DFT results

BEEF-vdW run on TiNi2Ga (P4/mmm, tetragonal) finished: formation energy = -0.42 eV/atom; vs experiment: TiNi2Ga (Fm-3m): formation enthalpy = -170 kJ/mol (give or take 0.023, by high-temperature direct reaction calorimetry)
HSE run on Na2LaBiSe4 (P2/m) finished: formation energy = -1.38 eV/atom
MS-PBEl run on Sc3RuIr2Al3 (P-62m, hexagonal) (remark: doubtful: it includes the strain energy of another functional's geometry) finished: formation energy = -0.79 eV/atom
LDA run on LaFeSi (P4/nmm, tetragonal) (remark: doubtful: it includes the strain energy of another functional's geometry) finished: formation energy = -0.56 eV/atom
BLYP run on monoclinic Ba2BiTaO6 (remark: doubtful: it includes the strain energy of another functional's geometry) finished: formation energy = -2.71 eV/atom
LDA run on tungsten monocarbide (WC) (P4/nmm, tetragonal) (remark: doubtful: it includes the strain energy of another functional's geometry) finished: formation energy = 0.18 eV/atom; vs experiment: WC (simple hexagonal metal sublattice, P-6m2): formation enthalpy = -41 kJ/mol (298 K)
WC run on MoMnFeGa (F-43m) finished: formation energy = -0.10 eV/atom
GGA-PBEsol run on Li2CrBr4 (C2/m, monoclinic) finished: formation energy = -1.25 eV/atom
GGA-PBEsol run on Ti3Ag2Al (P4/mmm, tetragonal) finished: formation energy = -0.13 eV/atom
HSE run on Ba2In6Cd (P-3m1) finished: formation energy = -0.41 eV/atom
r²SCAN run on W2Ru7Pt (P3m1, trigonal) finished: formation energy = 0.04 eV/atom
HSE run on InGaAl4Bi2Sb4 (Cm, monoclinic) finished: formation energy = -0.18 eV/atom
r²SCAN run on HfGeO4 (I-4m2) (remark: doubtful: two programs disagree under PBEsol) finished: formation energy = -2.68 eV/atom
r²SCAN run on Ag2ZrCl6 (R-3, rhombohedral) (remark: doubtful: it includes the strain energy of another functional's geometry) finished: formation energy = -1.46 eV/atom
r²SCAN run on Ta2IrGe2 (P4/mbm, tetragonal) finished: formation energy = -0.22 eV/atom
PET-OMAD-S (machine-learned potential) run on Cs2KRbSe6 (Cm, monoclinic) finished: formation energy = -0.82 eV/atom
MS2 run on Cd3ZnSeTe3 (P3m1, trigonal) finished: formation energy = -0.43 eV/atom
HSE run on YPd2Pb2 (I4/mmm) (remark: doubtful: it includes the strain energy of another functional's geometry) finished: formation energy = -0.51 eV/atom
r²SCAN run on VPd (P4/mmm) finished: formation energy = -0.20 eV/atom
GGA-PBEsol run on CsGaCl3 (Pm-3m, cubic), relaxed from P1 finished: formation energy = -1.47 eV/atom
rev-vdW-DF2 run on mercuric sulfide (HgS) (P3121, trigonal) finished: formation energy = -0.11 eV/atom; vs experiment: formation enthalpy = -58.2 kJ/mol (298 K, red form)
GGA-PBEsol run on C2N2S (Cmce, orthorhombic) (remark: doubtful: it includes the strain energy of another functional's geometry) finished: formation energy = 0.65 eV/atom
optB88-vdW run on Ca4Ni4Ga (C2/m, monoclinic) (remark: doubtful: it includes the strain energy of another functional's geometry) finished: formation energy = -0.37 eV/atom
GGA-PBEsol run on V3Ru2 (P4/mmm, tetragonal) finished: formation energy = -0.26 eV/atom
PET-OMat-S (machine-learned potential) run on FeGe2 (C2/m) finished: formation energy = -0.09 eV/atom
GGA-PBEsol run on Hf5Au3 (P4/mmm) finished: formation energy = -0.44 eV/atom
LAK run on silver gallium diselenide (AgGaSe2) (P42/m, tetragonal) finished: formation energy = -0.50 eV/atom; vs experiment: AgGaSe2 (I-42d): formation enthalpy = -239.4 kJ/mol, or -0.6203 eV/atom (298 K, EMF)
r²SCAN run on Sc4CoGa3 (Pmm2, orthorhombic) finished: formation energy = -0.55 eV/atom
r²SCAN run on ordered Zr0.75Ti0.25Sb (P-3m1, trigonal) finished: formation energy = -0.72 eV/atom
SevenNet-0 (machine-learned potential) run on Mn3Se4 (Fd-3m, cubic) (remark: not the ground state) finished: formation energy = -0.43 eV/atom
r²SCAN+D3(BJ) run on NbV2Se4Te2 (P3m1, trigonal) (remark: doubtful: it includes the strain energy of another functional's geometry) finished: formation energy = -0.68 eV/atom
r²SCAN run on Mg3YLu2Rh2Au (Amm2, orthorhombic) finished: formation energy = -0.69 eV/atom